Compound & Symmetry & Functional & Calculated energy gap [eV] & experiment \\
\hline
Ag2CdGeSe4 & Pc & HSE06 hybrid DFT & 1.27 & - \\
BaCsAsS$_4$ & Pnma, No. 62 & r2SCAN meta-GGA & 2.12 & band gap 2.91 eV (orthorhombic, TlEuPS4 type, powder, 300 K, UV-vis diffuse reflectance) \\
NbCuO$_3$F & P-1, No. 2 & r²SCANh & 3.30 & - \\
In$_5$Lu$_6$SbO$_{18}$ & Cm, No. 8 & r²SCANh & 2.06 & - \\